Q: What does DFT-r2SCAN give for CoRuCu (P3m1)?
A: The volume is 12.2 Å³ per atom.

Task: estimate the r2SCANh result for triclinic BBi4FGe5O17 (P1, triclinic).
Answer: volume 14.7 Å³ per atom

Task: estimate the DFT-HSE06 result for trigonal O6Sc2W (P321, trigonal).
Answer: volume 11.7 Å³ per atom

Q: What does DFT-r2SCAN give for hexagonal C2ScW (P63/mmc, hexagonal)?
A: The volume is 11.1 Å³ per atom.

Q: What does r2SCAN+rVV10 give for tetragonal Ba2IO4P (I4/mcm, tetragonal)?
A: The volume is 19.6 Å³ per atom.

Q: What does DFT-r2SCAN give for monoclinic AlF4In (C2/c, monoclinic)?
A: The volume is 13.4 Å³ per atom.

Q: What does DFT-r2SCAN give for orthorhombic Cu4Si4Y3 (Pmmn, orthorhombic)?
A: The volume is 17.2 Å³ per atom.

Q: What does MS2 give for L12 ScPt3 (Pm-3m)?
A: The volume is 15.4 Å³ per atom.
Experimentally, it has a volume of 15.45 Å³/atom (diffraction).

Q: What does r2SCAN+rVV10 give for hexagonal CsIn2Ni9Sn5 (P-6m2, hexagonal)?
A: The volume is 19.2 Å³ per atom.

Q: What does DFT-HSE06 give for monoclinic Ge2Na2O5 (P21/c, monoclinic)?
A: The volume is 14.4 Å³ per atom.

Task: estimate the DFT-r2SCAN result for orthorhombic Ba2O3Sr (Immm, orthorhombic).
Answer: volume 19.9 Å³ per atom

Q: What does r2SCANh give for Ag15Al16Se24S8Br (P1)?
A: The volume is 23.8 Å³ per atom.

Q: What does DFT-r2SCAN give for open-framework Si (Si24)?
A: The volume is 21.7 Å³ per atom.
In the lab, Si (Fd-3m) shows a volume of 20.02 Å³/atom (298 K, diffraction).

Task: estimate the r2SCAN+rVV10 result for orthorhombic N3TaZn2 (Cmc21, orthorhombic).
Answer: volume 12.5 Å³ per atom

Q: What does r2SCAN+rVV10 give for Ca3CdO4 (P-3m1)?
A: The volume is 13.4 Å³ per atom.

Task: estimate the r2SCAN+rVV10 result for TlGa2(BO3)3 (P-62c).
Answer: volume 9.5 Å³ per atom

Task: estimate the r2SCAN+rVV10 result for AgRh2O4 (R-3m).
Answer: volume 11.9 Å³ per atom

Task: estimate the DFT-r2SCAN result for tetragonal CsRu2Sc3Sn (P4/nmm, tetragonal).
Answer: volume 25.1 Å³ per atom

Task: estimate the DFT-r2SCAN result for tetragonal AlGa2Ta (I-4m2, tetragonal).
Answer: volume 15.5 Å³ per atom

Q: What does DFT-HSE06 give for trigonal I18Mg3Sn4Zr (P3, trigonal)?
A: The volume is 43.4 Å³ per atom.

Task: estimate the DFT-r2SCAN result for monoclinic Al9Ir2 (P21/c, monoclinic).
Answer: volume 16.1 Å³ per atom
Measurements on Al9Ir2 (P21/c) find a volume of 16.23 Å³/atom (diffraction).

Q: What does DFT-r2SCAN give for rhombohedral N9ScTi6 (R-3, rhombohedral)?
A: The volume is 11.1 Å³ per atom.

Q: What does DFT-r2SCAN give for cubic Mo6N7 (Fm-3m, cubic)?
A: The volume is 10.9 Å³ per atom.

Q: What does DFT-r2SCAN give for pyrochlore La2O7Ti2 (Fd-3m, cubic)?
A: The volume is 12.9 Å³ per atom.
As measured, La2O7Ti2 (P21) has a volume of 12.65 Å³/atom (diffraction).

Q: What does r2SCAN+rVV10 give for orthorhombic BaCdSe4Si (I222, orthorhombic)?
A: The volume is 29.2 Å³ per atom.

Q: What does r2SCAN+rVV10 give for triclinic CsHIn2K4NNaS5 (P1, triclinic)?
A: The volume is 26.8 Å³ per atom.

Task: estimate the DFT-r2SCAN result for orthorhombic CoLi5N3 (C2221, orthorhombic).
Answer: volume 8.9 Å³ per atom

Q: What does DFT-r2SCAN give for trigonal In2Ni3Sb (P-3m1, trigonal)?
A: The volume is 17.1 Å³ per atom.

Task: estimate the DFT-HSE06 result for orthorhombic Be2ClP (Pna21, orthorhombic).
Answer: volume 18.8 Å³ per atom

Task: estimate the DFT-r2SCAN result for trigonal FLi2O2Sc (P-3m1, trigonal).
Answer: volume 9.6 Å³ per atom

Q: What does DFT-r2SCAN give for cubic CoHfSn (F-43m, cubic)?
A: The volume is 19.0 Å³ per atom.

Q: What does DFT-PBEsol give for tetragonal BaGa2N4Zn2 (P42/m, tetragonal)?
A: The volume is 12.9 Å³ per atom.